PET-OMat-S (machine-learned potential) predicts that Rb2CuAuI2Br4 [Fmmm] has a volume per atom of 36.6 Å3/atom. PET-OMat-S (machine-learned potential) predicts that Se5 Te1 Zr6 [P-62m] has a volume per atom of 20.7 Å3/atom. vdW-DF3-opt2 gives BaPbTa15O32 [R3] a volume per atom of 12.7 Å3/atom. r²SCAN gives In1 N4 Sc3 [I4/mmm] a volume per atom of 11.8 Å3/atom. r2SCAN+rVV10 predicts that Co1 Ge2 Hf1 [P4/nmm] has a volume per atom of 15.4 Å3/atom. GGA-PBEsol gives P1 Ru1 Sr1 [P4/nmm] a volume per atom of 23.4 Å3/atom. PET-OMat-S (machine-learned potential) gives Fe2RuSn3 [Imma] a volume per atom of 18.7 Å3/atom. PET-MAD-S 1.6 (machine-learned potential) predicts that Au2 Ca2 Ga2 Mg3 Zn1 [C2] has a volume per atom of 21.0 Å3/atom. SevenNet-0 (machine-learned potential) gives Cl2 O9 Pb2 Ti4 [C2/m] a volume per atom of 16.2 Å3/atom. GGA-PBEsol predicts that Sc2Se [I4/mmm] has a volume per atom of 18.7 Å3/atom. SevenNet-0 (machine-learned potential) predicts that Ba1 Ga1 [I4/mmm] has a volume per atom of 33.0 Å3/atom. r²SCAN predicts that Co1 Ga4 Ni3 Pt4 [P-1] has a volume per atom of 13.4 Å3/atom. MACE-MPA-0 (machine-learned potential) predicts that hexagonal lanthanum oxide [P-3m1] has a volume per atom of 16.5 Å3/atom. In experiments on La2O3 (Ia-3), the volume is 18.62 Å³/atom (diffraction). PET-OMat-S (machine-learned potential) gives La3Mn4Sn4 [Immm] (remark: not the ground state) a volume per atom of 24.4 Å3/atom. GGA-PBEsol predicts that zinc cyanamide [R-3m] has a volume per atom of 10.5 Å3/atom. As measured, ZnCN2 (I-42d) has a volume of 13.16 Å³/atom (293 K, diffraction). GGA-PBEsol gives Cu1 Fe2 Pt3 [P4/mmm] a volume per atom of 13.3 Å3/atom. PET-OMat-S (machine-learned potential) gives In6 Pd4 Sr1 [I-42m] a volume per atom of 23.2 Å3/atom. r2SCAN+rVV10 predicts that Li₂H₈AsPC₂O₆ [P2₁] has a volume per atom of 10.0 Å3/atom. r²SCAN predicts that Mg2 Se1 Te1 [I-42d] has a volume per atom of 29.7 Å3/atom. PET-OMat-S (machine-learned potential) gives In1 Se3 Y4 [I4/mmm] a volume per atom of 25.7 Å3/atom. MACE-MPA-0 (machine-learned potential) predicts that Pu2Pt [Pnma] has a volume per atom of 24.7 Å3/atom. GGA-PBEsol gives Au3 La1 Sr1 [Cmcm] a volume per atom of 25.8 Å3/atom. GGA-PBEsol gives Al2 Co1 Pt1 [P2₁] a volume per atom of 13.2 Å3/atom. rVV10 gives As3 Se4 [C2/m] a volume per atom of 24.7 Å3/atom. Stillinger-Weber (force field) gives Cd5 S2 Se3 [C2] a volume per atom of 26.5 Å3/atom. PET-MAD-S 1.6 (machine-learned potential) predicts that Ba1 F8 Ra3 [Pm-3m] has a volume per atom of 21.8 Å3/atom. PET-OMat-S (machine-learned potential) predicts that IrNiCuAl [F-43m] has a volume per atom of 12.7 Å3/atom. GGA-PBEsol predicts that Ga1 Pd2 Sb1 Ti2 [I-42d] has a volume per atom of 18.2 Å3/atom. MACE-MPA-0 (machine-learned potential) predicts that Cr1 Ir2 Ru3 [Amm2] has a volume per atom of 13.8 Å3/atom. MACE-MPA-0 (machine-learned potential) predicts that SrMg2Y [P4/mmm] has a volume per atom of 31.5 Å3/atom. GGA-PBEsol gives Al5 Ni4 Ta1 [P4/mmm] a volume per atom of 12.6 Å3/atom. GGA-PBEsol predicts that Co3 Ti4 W1 [P4/mmm] has a volume per atom of 13.4 Å3/atom.